{"formula": "RbCs₂AsF₆", "sg": "Fm3̄m", "xc": "r2SCAN meta-GGA", "Poisson's ratio (Hill)": 0.330, "vL (polycrystal) [km/s]": 3.542, "polycrystalline transverse sound velocity [km/s]": 1.784, "elastic-constant Debye temperature TD [K]": 216.2}
{"formula": "Zn₃Sn", "sg": "Pm3̄m", "xc": "DFT (PBEsol)", "Poisson's ratio (Hill)": 0.442}
{"formula": "cubic strontium molybdenum trioxide", "xc": "HSE06 hybrid DFT", "Poisson's ratio (Hill)": 0.304, "vL (polycrystal) [km/s]": 7.328, "polycrystalline transverse sound velocity [km/s]": 3.889, "elastic-constant Debye temperature TD [K]": 560.0, "lab value": "Debye temperature = 510 K (polycrystal, 89% dense, from elastic constants, ultrasonic pulse-echo sound speeds)"}
{"formula": "GaCsCl₃", "sg": "Pm3̄m", "case": "P1 starting geometry", "xc": "SevenNet-0 (machine-learned potential)", "Poisson's ratio (Hill)": 0.283, "vL (polycrystal) [km/s]": 3.544, "polycrystalline transverse sound velocity [km/s]": 1.950, "elastic-constant Debye temperature TD [K]": 212.0}
{"formula": "double perovskite WCdBa₂O₆", "xc": "vdW-DF3-opt2", "Poisson's ratio (Hill)": 0.307, "vL (polycrystal) [km/s]": 5.261, "polycrystalline transverse sound velocity [km/s]": 2.777, "elastic-constant Debye temperature TD [K]": 377.0}
{"formula": "WMnN₂", "sg": "P6₃/mmc", "xc": "DFT-LDA", "Poisson's ratio (Hill)": 0.238, "vL (polycrystal) [km/s]": 7.009, "polycrystalline transverse sound velocity [km/s]": 4.109, "elastic-constant Debye temperature TD [K]": 653.7}
{"formula": "SnPd₄Ag", "sg": "F4̄3m", "xc": "DFT (PBEsol)", "Poisson's ratio (Hill)": 0.392, "vL (polycrystal) [km/s]": 4.215, "polycrystalline transverse sound velocity [km/s]": 1.776, "elastic-constant Debye temperature TD [K]": 233.7}
{"formula": "rock-salt silver monochloride", "sg": "Fm3̄m", "xc": "DFT (PBEsol)", "Poisson's ratio (Hill)": 0.435, "vL (polycrystal) [km/s]": 3.384, "polycrystalline transverse sound velocity [km/s]": 1.149, "elastic-constant Debye temperature TD [K]": 142.9, "lab value": "Poisson's ratio = 0.41 (cerargyrite), longitudinal speed of sound = 3.114 km/s (rock salt, 295 K, Hill average of single-crystal elastic constants, ultrasonic pulse), transverse speed of sound = 1.194 km/s (rock salt, 293 K, Hill average of single-crystal constants, ultrasonic pulse), Debye temperature = 183 K"}
{"formula": "cubic gallium mononitride", "xc": "DFT (PBEsol)", "Poisson's ratio (Hill)": 0.261, "Vickers hardness (empirical model) [GPa]": 16.14, "vL (polycrystal) [km/s]": 7.354, "polycrystalline transverse sound velocity [km/s]": 4.181, "elastic-constant Debye temperature TD [K]": 615.4, "lab value": "Knoop hardness = 1830 kgf/mm² (zincblende); GaN (P63mc): Poisson's ratio = 0.255 (isotropic average of measured elastic constants), transverse speed of sound = 4.444 km/s (single crystal, average of measured single-crystal elastic constants); GaN (wurtzite, P63mc): longitudinal speed of sound = 8 km/s, Debye temperature = 600 K"}
{"formula": "helium (He)", "sg": "Fm3̄m", "case": "under 4 GPa pressure", "xc": "rVV10", "Poisson's ratio (Hill)": 0.338}
{"formula": "GaTi₇N₂", "sg": "Fm3̄m", "xc": "r2SCAN meta-GGA", "Poisson's ratio (Hill)": 0.317, "vL (polycrystal) [km/s]": 7.254, "polycrystalline transverse sound velocity [km/s]": 3.757, "elastic-constant Debye temperature TD [K]": 518.7}
{"formula": "GaYBr₆", "sg": "Fm3̄m", "xc": "r2SCAN meta-GGA", "Poisson's ratio (Hill)": 0.287, "vL (polycrystal) [km/s]": 4.062, "polycrystalline transverse sound velocity [km/s]": 2.220, "elastic-constant Debye temperature TD [K]": 220.3}
{"formula": "Y₂CaO₄", "sg": "Fd3̄m", "xc": "DFT (PBEsol)", "Poisson's ratio (Hill)": 0.322, "vL (polycrystal) [km/s]": 6.552, "polycrystalline transverse sound velocity [km/s]": 3.355, "elastic-constant Debye temperature TD [K]": 448.4}
{"formula": "HgPtVLi", "sg": "F4̄3m", "case": "fixed LiVPtZn cell", "xc": "optB88-vdW", "Poisson's ratio (Hill)": 0.423}
{"formula": "Rb2MgMnF6", "sg": "Fm-3m", "case": "spins ferromagnetic", "xc": "DFT (PBEsol)", "Poisson's ratio (Hill)": 0.278, "vL (polycrystal) [km/s]": 5.337, "polycrystalline transverse sound velocity [km/s]": 2.961, "elastic-constant Debye temperature TD [K]": 406.2}
{"formula": "Ba₂NaO₆Br", "sg": "Fm3̄m", "xc": "DFT (PBEsol)", "Poisson's ratio (Hill)": 0.258, "vL (polycrystal) [km/s]": 5.249, "polycrystalline transverse sound velocity [km/s]": 2.999, "elastic-constant Debye temperature TD [K]": 416.2}
{"formula": "Al₆Mn₂LuLa", "sg": "Fm3̄m", "xc": "DFT (PBEsol)", "Poisson's ratio (Hill)": 0.282, "vL (polycrystal) [km/s]": 5.482, "polycrystalline transverse sound velocity [km/s]": 3.020, "elastic-constant Debye temperature TD [K]": 377.7}
{"formula": "half-Heusler PbPtHf", "sg": "F4̄3m", "xc": "DFT (PBEsol)", "Poisson's ratio (Hill)": 0.318, "vL (polycrystal) [km/s]": 3.854, "polycrystalline transverse sound velocity [km/s]": 1.990, "elastic-constant Debye temperature TD [K]": 237.6}
{"formula": "Ti₃MgN", "sg": "Pm3̄m", "xc": "DFT (PBEsol)", "Poisson's ratio (Hill)": 0.253, "vL (polycrystal) [km/s]": 7.986, "polycrystalline transverse sound velocity [km/s]": 4.594, "elastic-constant Debye temperature TD [K]": 625.7}
{"formula": "potassium hexahydridosilicate (K₂SiH₆)", "sg": "Fm3̄m", "xc": "r2SCAN meta-GGA", "Poisson's ratio (Hill)": 0.246, "vL (polycrystal) [km/s]": 4.893, "polycrystalline transverse sound velocity [km/s]": 2.839, "elastic-constant Debye temperature TD [K]": 399.8}
{"formula": "cubic sodium metatantalate", "xc": "r2SCAN meta-GGA", "Poisson's ratio (Hill)": 0.260, "vL (polycrystal) [km/s]": 7.421, "polycrystalline transverse sound velocity [km/s]": 4.226, "elastic-constant Debye temperature TD [K]": 606.2}
{"formula": "Li₆W", "sg": "Fm3̄m", "xc": "optB88-vdW", "Poisson's ratio (Hill)": 0.274, "vL (polycrystal) [km/s]": 4.003, "polycrystalline transverse sound velocity [km/s]": 2.233, "elastic-constant Debye temperature TD [K]": 278.9}
{"formula": "MoSrBa₂O₆", "sg": "Fm3̄m", "xc": "DFT-LDA", "Poisson's ratio (Hill)": 0.342}
{"formula": "TaRh3B", "sg": "Pm-3m", "case": "on the lattice of HfRh3B", "xc": "r2SCAN meta-GGA", "Poisson's ratio (Hill)": 0.443}
{"formula": "ThCs₂I₆", "sg": "Fm3̄m", "xc": "DFT (PBEsol)", "Poisson's ratio (Hill)": 0.287, "vL (polycrystal) [km/s]": 1.843, "polycrystalline transverse sound velocity [km/s]": 1.007, "elastic-constant Debye temperature TD [K]": 92.84}
{"formula": "filled beta-cristobalite-type TaCsN₂", "xc": "optB88-vdW", "Poisson's ratio (Hill)": 0.361, "vL (polycrystal) [km/s]": 4.920, "polycrystalline transverse sound velocity [km/s]": 2.292, "elastic-constant Debye temperature TD [K]": 273.6}
{"formula": "MoTa₄Ti", "sg": "F4̄3m", "xc": "DFT (PBEsol)", "Poisson's ratio (Hill)": 0.367, "vL (polycrystal) [km/s]": 4.419, "polycrystalline transverse sound velocity [km/s]": 2.026, "elastic-constant Debye temperature TD [K]": 259.7}
{"formula": "BiIn₂LuTe₄", "sg": "P2/m", "case": "fixed LaIn₂BiTe₄ cell", "xc": "DFT (PBEsol)", "Poisson's ratio (Hill)": 0.233, "vL (polycrystal) [km/s]": 2.746, "polycrystalline transverse sound velocity [km/s]": 1.620, "elastic-constant Debye temperature TD [K]": 165.6}
{"formula": "dry ice (carbon dioxide)", "xc": "BEEF-vdW", "Poisson's ratio (Hill)": 0.309, "lab value": "Poisson's ratio = 0.26 (80 K)"}
{"formula": "Ni3GaC", "sg": "Pm-3m", "xc": "HSE06 hybrid DFT", "Poisson's ratio (Hill)": 0.356, "vL (polycrystal) [km/s]": 6.161, "polycrystalline transverse sound velocity [km/s]": 2.911, "elastic-constant Debye temperature TD [K]": 446.3}
{"formula": "MoKCs₂F₆", "sg": "Fm3̄m", "xc": "optPBE-vdW", "Poisson's ratio (Hill)": 0.289, "vL (polycrystal) [km/s]": 3.781, "polycrystalline transverse sound velocity [km/s]": 2.059, "elastic-constant Debye temperature TD [K]": 251.6}
{"formula": "krypton (Kr)", "sg": "Fm3̄m", "xc": "rVV10", "Poisson's ratio (Hill)": 0.286}